Calculated properties

According to LDA, Au substituting for Zn (next to 6 Cu, 2 Pd and 4 Zn) in PdCu5Zn6 in C2/m (1 in 18) has a density of states within about 0.4 eV of the Fermi level of 0.270 states/eV per atom.
At the r²SCAN level, Ge substituting for Ga (11-fold site) in Ti2RhGa3 in P63/mmc (1 in 18) shows a density of states within about 0.4 eV of the Fermi level of 0.527 states/eV per atom.
At the N12 level, silver(I,III) oxide in P4_2/mmc shows a volume of 14.5 Å³ per atom. In experiments on AgO (C2/c), the volume is 13.33 Å³/atom (diffraction).
According to SevenNet-l3i5 (machine-learned potential), nitrogen substituting for oxygen (next to 2 Nb) in NaBa3Nb2O9 in P-3m1 (1 in 18) has a substitution energy of 4.69 eV.
At the LDA level, iodine substituting for selenium (site 2 of 3) in Cd5Zn2Se3Te4 in R3m (1 in 9) shows a calculated gap between filled and empty levels of 0.000 eV.
According to r²SCAN, iron substituting for ruthenium in MnRuNiAl in F-43m (1 in 8) has a lattice constant a of 5.855 Å, a mean distance from the doped site to its 8 nearest neighbours of 2.488 Å and a change in volume per atom of -1.029 %.
At the PBEsol level, the PbCO2Cl (110) surface in C2/m (12.4 Å film) shows an ionization energy of 6.48 eV.
At the MACE-MPA-0 (machine-learned potential) level, the (010) surface of CoPTe in P21/c (11.5 Å film) shows a surface energy of 0.60 J/m².